crystal, symmetry, case, experiment, functional, remark, result
Pb2SiC, "R3m, #160", at 1 GPa, -, r²SCAN, -, density of states within about 0.2 eV of the Fermi level 0.284 states/eV per atom
SnSi8C, "R3m, #160", -1.6% uniaxial strain along [11-20], -, GGA-PBEsol, -, "density of states within about 0.2 eV of the Fermi level 0.120 states/eV per atom; energy relative to the unstrained cell 1.900 meV/atom; uniaxial stress, positive in tension -1.974 GPa"
Ru7Co, Fm-3m, -1.6% biaxial strain in the (001) plane, -, r²SCAN, -, "density of states within about 0.2 eV of the Fermi level 1.000 states/eV per atom; energy relative to the unstrained cell 11.87 meV/atom; mean in-plane stress, positive in tension -9.293 GPa"
Ti2Nb3Ru5, "P4/mmm, #123", +4.5% shear strain between [001] and [110], -, r²SCAN, -, density of states within about 0.2 eV of the Fermi level 0.866 states/eV per atom; energy relative to the unstrained cell 7.613 meV/atom; shear stress 3.651 GPa
CaIrInSn, "Cmc21, #36", at 2 GPa, -, DFT-LDA, -, density of states within about 0.2 eV of the Fermi level 0.454 states/eV per atom
ZrPd5Ga, "P4/mmm, #123", +2% uniaxial strain along [001], -, r²SCAN, -, "density of states within about 0.2 eV of the Fermi level 0.163 states/eV per atom; energy relative to the unstrained cell 2.150 meV/atom; uniaxial stress, positive in tension 2.207 GPa"
MnCoGe, I4mm, -, "MnCoGe (hexagonal Ni2In-type, P63/mmc): ordered moment 2.4 μB (for Mn, NMR)", PBEsol+SOC, -, "density of states within about 0.2 eV of the Fermi level 0.754 states/eV per atom; largest spin moment on one atom 2.145 μB; largest orbital moment on one atom, in size 0.026 μB"
gray As, -, +1.5% uniaxial strain along [11-20], -, MS-B86bl, "doubtful: the k-mesh, or the interpolation on it, may be too coarse", density of states within about 0.2 eV of the Fermi level 0.090 states/eV per atom
Ti3SiB, "Cmcm, #63", at 2 GPa, -, HSEsol, -, density of states within about 0.2 eV of the Fermi level 0.464 states/eV per atom
VPtSe2Te2, "P-3m1, #164", -, -, rVV10, -, density of states within about 0.2 eV of the Fermi level 0.560 states/eV per atom; spin polarisation near the Fermi level 74.07 %; shear modulus (Hill average) 18.76 GPa; Young's modulus (Hill average) 49.58 GPa; elastic constant C11 96.54 GPa; elastic constant C12 54.71 GPa
NbSnTe4, "C2/m, #12", -, -, rev-vdW-DF2, -, density of states within about 0.2 eV of the Fermi level 0.425 states/eV per atom
Y2Co5P2, "P4/mmm, #123", -, -, GGA-PBEsol, doubtful, density of states within about 0.2 eV of the Fermi level 0.646 states/eV per atom